Q: What does HSE06 hybrid DFT give for Ba2PtSi2O7 (P-42_1m)?
A: The calculated min. direct gap is 3.59 eV.

Task: estimate the GGA-PBEsol result for the (01-15) surface of Y3Ge2 (R-3).
Answer: specific surface energy 1.20 J m-2

Q: What does r2SCAN meta-GGA give for ZnAl2SiN4 (Pmc21)?
A: The total magnetic moment per atom is 0.00 Bohr magnetons per atom.

Task: estimate the DD-r2SCANH with spin-orbit coupling result for MgCd2ZnSe4 (I-4).
Answer: DD-r2SCANH minimum direct gap minus fundamental gap 0.00 eV

Q: What does r2SCAN meta-GGA give for Zn6Hf7N14 (P3)?
A: The V/N is 12.5 Å3/atom.

Task: estimate the r2SCAN meta-GGA result for HfZrPd2Au4 (P2/c).
Answer: E_f -0.66 eV atom⁻¹

Task: estimate the HSE06 hybrid DFT result for Mg11Al6Ti6O32 (C2/m).
Answer: calculated energy band gap 5.10 eV

Q: What does Boltzmann equation in PET-MAD, on a structure that the potential relaxed and DFT didn't give for NaReN2 (P-6m2) (temperature: 300)?
A: The proportion of lattice thermal conductivity due to interband phonon tunnelling at 300 K (Boltzmann transport, machine-learned interatomic potential) is 0.00 %, the 4-phonon scattering normalised by total scattering for heat-transporting modes at 300 K (phonon Boltzmann equation, MLFF) is 10.0 %, the cutoff MFP giving half of the total lattice thermal conductivity at 300 K by the BTE with a machine-learned force field is 110.7 nm, the phonon thermal conductivity along a at 300 K from the BTE with MLIP force constants is 107.38 W/(m K), the κ_lat along the b axis at 300 K from the phonon Boltzmann equation with a machine-learned potential is 107.38 W/(m K) and the κ_L along c at 300 K (MLIP-BTE) is 12.81 W/(m K).

Q: What does r2SCAN meta-GGA give for sodium orthovanadate (Na3VO4) (Imma)?
A: The calculated energy band gap is 4.28 eV.

Q: What does vdW-DF-cx give for Bi3SbTeSe3S4 (Cm)?
A: The calculated min. direct gap is 0.69 eV.

Q: What does r2SCAN meta-GGA give for CoTiTa3O10 (P42nm)?
A: The largest local moment is 2.09 μB, the magnetic polarization J is 0.00 T and the energy change from FM to the most stable non-FM ordering is -9 meV per magnetic atom.

Q: What does r2SCAN+rVV10 give for Ra2Ta2O7 (Cmcm)?
A: The V/N is 15.0 Å3/atom.

Task: estimate the r2SCAN meta-GGA result for Nb7Ir22Zn7 (Pmmm).
Answer: total magnetic moment per atom 0.00 Bohr magnetons per atom

Task: estimate the HSE06 hybrid DFT result for Na4Cu6Cd2As4S13 (I-42m).
Answer: E_f -0.55 eV atom⁻¹

Q: What does HSE06+D3 give for LuAlTe3 (R3m)?
A: The E_f is -0.99 eV atom⁻¹.

Q: What does r2SCAN, without spin-orbit coupling, over all directions give for strontium metasilicate (SrSiO3) (Pm-3m)?
A: The CBM effective mass is 0.34 m₀.

Q: What does r2SCAN meta-GGA give for the (211) surface of Ti3NbTc4 (I4/mmm)?
A: The E_vac − E_F is 3.68 eV.

In the lab, GaF3 (R-3c) shows a density of 4.47 g/cm³ (298 K) and a cohesive energy of 4.35 eV per atom (heats of formation).
Task: estimate the r2SCAN meta-GGA result for GaF3 (R-3c) (no spin).
Answer: density 4.56 g/cc and cohesive energy (E_coh) 4.23 eV atom⁻¹

When KAg3Se2 (C2/m) is measured, the volume is 23.98 Å³/atom (diffraction).
Q: What does r2SCAN meta-GGA give for KAg3Se2 (Fd-3m)?
A: The V/N is 25.9 Å3/atom.

Q: What does r2SCAN meta-GGA give for FrLaF4 (Pnma)?
A: The G is 23 GPa and the E is 60 GPa.

Experiment gives InGa3N4 (alloy, P63mc) a band gap of 2.55 eV (film, 105 nm, 295 K, optical transmission).
Task: estimate the HSE06 hybrid DFT result for InGa3N4 (I-42m).
Answer: calculated energy band gap 2.20 eV

Q: What does r2SCAN meta-GGA give for CaCoSi2 (Cmcm)?
A: The E_f is -0.48 eV atom⁻¹.

Task: estimate the r2SCAN meta-GGA result for KHf2TaN4 (P6_3mc).
Answer: G 104 GPa and E 260 GPa

Task: estimate the r2SCAN meta-GGA result for Ir2AgAs2Cl (I4/mmm).
Answer: E_f -0.40 eV atom⁻¹

Measurements on LiBr (rock salt, Fm-3m) find a band gap of 7.6 eV (mostly low-temperature values).
Task: estimate the HSE06 hybrid DFT result for wurtzite LiBr (P63mc).
Answer: calculated min. direct gap 6.21 eV

Task: estimate the HSE06 hybrid DFT result for MgVO2 (P4/m).
Answer: calculated energy band gap 2.89 eV

Task: estimate the r2SCAN meta-GGA result for the (151) surface of LaPbGe (Cmcm).
Answer: specific surface energy 0.61 J m-2

Q: What does r2SCAN meta-GGA give for LiAg3Ge2O6 (P6_3/mcm)?
A: The total magnetic moment per atom is 0.00 Bohr magnetons per atom.

Q: What does r2SCAN meta-GGA give for RbSc9Zr4O2 (P-6m2)?
A: The E_f is -0.70 eV atom⁻¹.

When GaAs (sphalerite, F-43m) is measured, the band gap is 1.42 eV (298 K).
Q: What does HSE06 hybrid DFT give for SC16 gallium arsenide?
A: The calculated energy band gap is 0.00 eV.

Q: What does r2SCAN meta-GGA give for Mn2NbGa (Cmcm)?
A: The E_f is -0.19 eV atom⁻¹.

Task: estimate the r2SCAN meta-GGA result for ZrCo4B4 (P42/n).
Answer: total magnetic moment per atom 0.00 Bohr magnetons per atom